We ran PBEsol on wurtzite ZnTe (space group P63mc) and found that its mean atomic volume is 28 Å³ per atom. Experiment gives it a volume of 27.59 Å³/atom (diffraction).
When WPt2Cu (space group P4/mmm, tetragonal) ((100) in-plane biaxial strain of -0.75%) is calculated with rev-vdW-DF2, the mean atomic volume is 14 Å³ per atom.
When AgInTe2O8 (space group C2/m) is calculated with mBEEF, the mean atomic volume is 17 Å³ per atom.
When Ca2Zn2SiGe (space group P-6m2, hexagonal) is calculated with HSE06, the mean atomic volume is 22 Å³ per atom.
When Au (gold) (space group Fm-3m, cubic) is calculated with r2SCAN+rVV10, the mean atomic volume is 17 Å³ per atom. In experiments on Au (Fm-3m), the volume is 16.88 Å³/atom (293 K, diffraction).
We ran r²SCAN on LaPt5 (space group P6/mmm, hexagonal) and found that its mean atomic volume is 19 Å³ per atom. As measured, it has a volume of 18.42 Å³/atom (diffraction).
We ran r²SCAN on CoAlSi (space group P21/m, monoclinic) (at a pressure of 6 GPa) and found that its mean atomic volume is 13 Å³ per atom.
When LaNi2P2 (space group I4/mmm) is calculated with optB88-vdW (remark: doubtful: it relaxed to a cell whose proportions differ from the given one's by over 8%), the mean atomic volume is 16 Å³ per atom. Measurements on it find a volume of 15.47 Å³/atom (diffraction).
We ran HSE06 on cubic antiperovskite Ca3SnO (uniaxial [111] strain of -4.5%) and found that its mean atomic volume is 22 Å³ per atom. In the lab, unstrained Ca3SnO (Pm-3m) shows a volume of 22.59 Å³/atom (diffraction).
We ran Stillinger-Weber (force field) on Cd3Hg3Se2S4 (space group Cm, monoclinic) and found that its mean atomic volume is 26 Å³ per atom.
When LiRhSSe (space group R3m, rhombohedral) is calculated with WC, the mean atomic volume is 18 Å³ per atom.
When GdNbO4 (gadolinium niobate) (space group P2/c, monoclinic) is calculated with HSE06, the mean atomic volume is 13 Å³ per atom.